Simulation summary

Task: estimate the PBE+U result for Gd3GeSi (space group Cmmm).
Answer: average volume per atom 25.0 Å3/atom

Q: What does WC give for paraelectric lithium metatantalate?
A: The average volume per atom is 10.6 Å3/atom.
When LiTaO3 (R3c) is measured, the volume is 10.56 Å³/atom (diffraction).